1. Cu$_{6}$Ni in C2/m, No. 12, +1.5% uniaxial strain along [010]: DFT (PBEsol) volume 11.2 Å³/atom
2. Zn$_{2}$Cd$_{3}$MgTe$_{6}$ in P3m1, No. 156: DFT (PBEsol) volume 32.0 Å³/atom
3. C$_{26}$H$_{16}$ in P-1, No. 2, at 0.5 GPa: DFT-LDA volume 8.0 Å³/atom [experiment: C26H16 (P-1) at ambient pressure: volume = 9.36 Å³/atom (123 K, diffraction)]
4. Zr4Ti4Ag3Hg in I4mm: r2SCAN+SOC volume 19.4 Å³/atom
5. Sn$_{3}$Ge$_{7}$Si$_{2}$ in Cm, No. 8, -1% biaxial strain in the (010) plane: r2SCAN meta-GGA volume 24.7 Å³/atom
6. Sn$_{2}$C$_{9}$Si$_{5}$ in R3m, No. 160: DFT (PBEsol) volume 11.3 Å³/atom
7. CsKPH5 in Cm: r2SCAN meta-GGA volume 19.0 Å³/atom
8. CoMo$_{8}$ in I4/mmm, No. 139: DFT (PBEsol) volume 14.9 Å³/atom
9. Ti6CuTeSe in P-6: DFT (PBEsol) volume 16.2 Å³/atom
10. BiCaAsO$_{6}$ in P312, No. 149: r2SCAN meta-GGA volume 13.2 Å³/atom
11. CrSCl in P3m1, at 2 GPa: r2SCAN+rVV10 volume 18.6 Å³/atom
12. Nb$_{4}$Ti$_{2}$ZrHfGe$_{4}$ in Amm2, No. 38, at 4 GPa: DFT (PBEsol) volume 16.9 Å³/atom
13. SrZrTeO6 in P312: DFT (PBEsol) volume 14.7 Å³/atom
14. FePd8Cu2 in C2/m, -1% biaxial strain in the (001) plane: EAM (force field) volume 13.9 Å³/atom
15. Zn$_{4}$Ru$_{2}$Y$_{3}$ in C2/m, No. 12: PET-OMat-S (machine-learned potential) volume 19.8 Å³/atom
16. Hg$_{2}$Sr$_{3}$P$_{4}$ in C2/m, No. 12, +3% biaxial strain in the (010) plane: PET-OMat-S (machine-learned potential) volume 26.2 Å³/atom
17. MgSnO$_{3}$ (magnesium metastannate) in P4mm, No. 99: r2SCAN meta-GGA volume 13.7 Å³/atom
18. ordered Cs$_{0.5}$Rb$_{0.5}$O in C2/c, No. 15: r2SCAN meta-GGA volume 24.3 Å³/atom
19. CBr$_{2}$OS in P2$_{1}$/c, No. 14: rVV10 volume 23.5 Å³/atom
20. V$_{3}$Te$_{4}$Se$_{2}$ in P3m1, No. 156: r2SCAN+D3(BJ) volume 24.6 Å³/atom
21. Al$_{5}$GaCo$_{6}$ in Cmmm, No. 65: HSE06 hybrid DFT volume 11.1 Å³/atom
22. AlAgSiTe$_{4}$ in I-4, No. 82: SCAN+rVV10 volume 30.1 Å³/atom
23. Zn$_{3}$PdBa in Pm-3m, No. 221, at 6 GPa: WC volume 21.1 Å³/atom
24. ordered SrSe$_{0.25}$Te$_{0.75}$ in Cmmm, No. 65: HSE06 hybrid DFT volume 35.8 Å³/atom